First-principles data

Within WC, Ba$_{3}$O$_{9}$Rh$_{2}$Sr (P$\bar{3}$m1) (pressure: 6 GPa) is found to have a density of electronic states g(E) within roughly 0.4 eV on either side of the Fermi level of 0.458 states/eV per atom, a spin polarisation of the electronic states near the Fermi level of -31.59 % and a largest single-site spin moment (m$_{max}$) of 1.035 Bohr magnetons.
Within HSE, GeNiO$_{3}$ (R$\bar{3}$) is found to have an average volume per atom of 9.6 Å^3/atom.
CrB-type scandium monosilicide (+2% (100) biaxial strain) was studied in r²SCAN, where its length of lattice vector a equals 3.948 Å, its lattice parameter b equals 10.10 Å, its unit-cell parameter c equals 3.734 Å, its density ρ equals 3.257 g/cc, its mean nearest-neighbour distance equals 2.625 Å and its distance from scandium to the closest atom in its first coordination shell equals 2.784 Å. When ScSi (Cmcm) is measured, a = 3.988, b = 9.882, c = 3.659 Å (powder, experimental cell quoted from ICSD 42946, on the paper's own axes). When unstrained ScSi (Cmcm) is measured, the density is 3.363 g/cm³ (X-ray).
Within EAM (force field), PtTa$_{5}$ (C2/m) is found to have a shear modulus (VRH average) of 61.51 GPa, a modulus of elasticity (Hill average) of 166.6 GPa, a Poisson's ratio from the Hill-averaged bulk and shear moduli of 0.354, a polycrystalline longitudinal sound velocity of 3.991 km/s, a polycrystalline transverse sound velocity of 1.899 km/s and a Debye temperature from elastic constants of 243.3 K.